Computed values

Zr2InAl (space group P4/mmm), -0.5% biaxial strain in the (100) plane | DFT (PBEsol) | V/N 19.9 A^3/atom
rhombohedral PbSnSSe (space group R3m, No. 160) | GLLB-SC (remark: doubtful: the gap is so narrow that the bands may be inverted) | harmonic mean of the directional hole effective masses 0.084 m0
triclinic AsOF (space group P$\bar{1}$, No. 2), at 8 GPa | r2SCAN+D3(BJ) | lowest optical phonon frequency at Γ (imaginary shown as negative) -240.2 1/cm
tetragonal Hf$_{3}$Rh$_{2}$Pt (space group P4/mmm, No. 123) | rev-vdW-DF2 (remark: doubtful) | density of states within about 0.2 eV of the Fermi energy 0.922 states/eV per atom
hexagonal Zr$_{6}$ZnP$_{2}$ (space group P$\bar{6}$2m, No. 189) | WC (remark: doubtful: it includes the strain energy of another functional's geometry) | ΔE$_{f}$ -0.80 eV/atom
RbNaHgF6 (space group P312) | SevenNet-0 (machine-learned potential) | lowest optical phonon frequency at Γ (imaginary shown as negative) 44.65 1/cm
B2 CoGa (space group Pm$\bar{3}$m, No. 221), +4.5% shear strain between [001] and [110] | OFR2 | density of states within about 0.2 eV of the Fermi energy 0.673 states/eV per atom | Fermi-surface average of v$_{F}$ 2.594 10⁵ m/s | E$_{strain}$ 9.199 meV/atom | τ 5.717 GPa
tetragonal K$_{2}$CaCdP$_{2}$ (space group P$\bar{4}$m2, No. 115) | PET-OMat-S (machine-learned potential) | lowest optical phonon frequency at Γ (imaginary shown as negative) 74.86 1/cm | κ$_{l}$,avg (300 K) 1.471 W m-1 K-1 | κ$_{lat}$ ⊥ c at 300 K 1.724 W m-1 K-1 | c-axis lattice thermal conductivity at 300 K 0.963 W m-1 K-1 | orientation-averaged phonon thermal conductivity at 300 K for isotopically pure material 1.482 W m-1 K-1
tetragonal TaCu$_{2}$Al (space group P4/mmm, No. 123) | PET-OMAD-S (machine-learned potential) | elastic constant C$_{44}$ 111.8 GPa | Poisson's ratio (Hill) 0.317 | longitudinal wave velocity of the polycrystalline aggregate 4.771 km/s | transverse sound velocity v$_{t}$ of the polycrystalline aggregate 2.468 km/s | elastic Debye temperature θ$_{D}$ 344.7 K
trigonal InGaAlAs$_{3}$ (space group P3m1, No. 156), +3% uniaxial strain along [0001] | PET-MAD-S 1.6+D3(BJ) (machine-learned potential) | V/N 24.7 A^3/atom
hexagonal NaAlPH (space group P6$_{3}$mc, No. 186), at 5 GPa | DFT (r2SCAN) | V/N 15.6 A^3/atom
tetragonal ordered Mg$_{0.5}$Hg$_{0.5}$S (space group I4$_{1}$/amd, No. 141) | MACE-MPA-0 (machine-learned potential) | elastic constant C$_{44}$ 25.39 GPa | Poisson's ratio (Hill) 0.316 | longitudinal wave velocity of the polycrystalline aggregate 4.044 km/s | transverse sound velocity v$_{t}$ of the polycrystalline aggregate 2.099 km/s | elastic Debye temperature θ$_{D}$ 255.3 K
tetragonal ordered Sn$_{0.25}$Ge$_{0.75}$ (space group P$\bar{4}$m2, No. 115) | PET-OMat-S (machine-learned potential) (remark: metallic, and in good metals electrons carry most of the heat; the lattice part leaves out scattering by electrons, so may be too high) | κ$_{l}$,avg (300 K) 22.53 W m-1 K-1 | κ$_{lat}$ ⊥ c at 300 K 23.17 W m-1 K-1 | c-axis lattice thermal conductivity at 300 K 21.24 W m-1 K-1 | orientation-averaged phonon thermal conductivity at 300 K for isotopically pure material 24.39 W m-1 K-1
tetragonal Sr$_{2}$CuZnN (space group P4/mmm, No. 123) | DFT (r2SCAN) | ΔE$_{f}$ -0.27 eV/atom
tetragonal Mg$_{8}$Cu$_{2}$AlZn (space group P422, No. 89) | DFT (LDA) | density of states within about 0.4 eV of the Fermi energy 0.346 states/eV per atom | energy relative to the composition-weighted average of Mg$_{4}$CuZn and Mg$_{4}$CuAl in their I422 forms 1.948 meV/atom
Ti6Al2C (space group P-62m) | DFT (r2SCAN) | calculated band gap 0.00 eV
fcc Cu, +1% uniaxial strain along [110] | hybrid DFT (HSE06) | calculated band gap 0.00 eV [experimental value: unstrained Cu (Fm-3m): band gap 0 eV (a metal, no gap)]
trigonal MgCdHg$_{2}$S$_{4}$ (space group P3m1, No. 156) | PET-OMAD-S+D3(BJ) (machine-learned potential) | G$_{H}$ 12.41 GPa | Young's modulus (Voigt–Reuss–Hill average) 34.89 GPa | elastic constant C$_{11}$ 80.33 GPa | elastic constant C$_{12}$ 57.94 GPa | elastic constant C$_{13}$ 47.83 GPa | elastic constant C$_{33}$ 91.11 GPa
orthorhombic TaPt (space group Cmcm, No. 63), -3% biaxial strain in the (010) plane | DFT (PBEsol) (remark: without LO-TO splitting) | highest optical phonon frequency at Γ 216 1/cm
CoNi2In2 (space group P3m1) | PET-OMat-S (machine-learned potential) | ΔE$_{f}$ 0.08 eV/atom
B2 IrAl (space group Pm-3m) | PET-OMat-S (machine-learned potential) (remark: without LO-TO splitting) | highest optical phonon frequency at Γ 279 1/cm
Mn3N (space group P-6m2) | DFT (PBEsol) | lowest optical phonon frequency at Γ (imaginary shown as negative) 195.3 1/cm
VW2CN2 (space group C2), at 5 GPa | vdW-DF-C09 | density of states within about 0.2 eV of the Fermi energy 0.342 states/eV per atom
orthorhombic YScPdZn (space group Amm2, No. 38) | r2SCAN+SOC | ΔE$_{f}$ -0.61 eV/atom